DFT results

compound; symmetry; system; method; remark; result; experimental value
Pd3PtTe4; C2/m; -; LDA; doubtful: it includes the strain energy of another functional's geometry; E_form -0.34 eV/atom; -
CsRb₃Ni₂O₄; Amm2; -; LDA; doubtful: it includes the strain energy of another functional's geometry; E_form -1.21 eV/atom; -
In₇PAs₆; R3m; -; r2SCAN; doubtful; κL along the c axis at 300 K 21.26 W/(m K); -
yttrium(III) selenide; C2/c; -; PBEsol; -; "hole effective mass (harmonic mean over directions) 0.387 m₀; Voigt–Reuss–Hill shear modulus 28.40 GPa; Young's modulus (Voigt–Reuss–Hill average) 70.99 GPa; Poisson's ratio νH in the Hill approximation 0.250; polycrystalline P-wave velocity 4.146 km s⁻¹; S-wave velocity of the polycrystalline material 2.394 km s⁻¹"; -
KCdClBr₂; P2₁/m; -; HSE06; -; computed energy band gap 4.25 eV; -
Hg₄SSe₂Te; Cmmm; -; r2SCAN; -; "density of electronic states g(E) within roughly 0.2 eV on either side of the Fermi level 0.520 states/eV per atom; Voigt–Reuss–Hill shear modulus 16.08 GPa; Young's modulus (Voigt–Reuss–Hill average) 44.55 GPa; Poisson's ratio νH in the Hill approximation 0.385; polycrystalline P-wave velocity 2.987 km s⁻¹; S-wave velocity of the polycrystalline material 1.292 km s⁻¹"; -
Cu4AgIn; C2/m; on the lattice of Au4AgIn; PBEsol; -; density of electronic states g(E) within roughly 0.2 eV on either side of the Fermi level 0.354 states/eV per atom; -
SiGe; Pnnm; -; PBEsol; -; incompressibility 81 GPa; -
Cu₂TlAlSe₂S₂; P1; -; r2SCAN; doubtful: the gap is so narrow that the bands may be inverted; electron effective mass 0.08 m₀; -
TaAu4; I4/m; -; r2SCAN; -; density of electronic states g(E) within roughly 0.4 eV on either side of the Fermi level 0.612 states/eV per atom; -
ZrGeO4; Cmmm; -0.75% biaxial strain in the (010) plane; PBEsol; -; volume 11.0 Å^3/atom; unstrained ZrGeO4 (I41/a): volume = 10.41 Å³/atom (diffraction)
Tl₂Cu₆SeS₃; Cm; -; r2SCAN+SOC; doubtful: it includes the strain energy of another functional's geometry; E_form -0.26 eV/atom; -
Rb₂NaIrCl₆; I4/m; -; LDA; -; volume 23.9 Å^3/atom; -
In2Al3P5; I-4m2; at 3 GPa; PET-OMat-S (machine-learned potential); -; volume 22.1 Å^3/atom; -
VRu2; Immm; +1.6% biaxial strain in the (100) plane; MACE-MPA-0 (machine-learned potential); -; volume 14.0 Å^3/atom; -
Nb₃Pd₂; I4/mmm; under biaxial strain of -1.5% in the (001) plane; r2SCAN; -; perpendicular strain ε⊥ along the (001) normal 1.114 %; -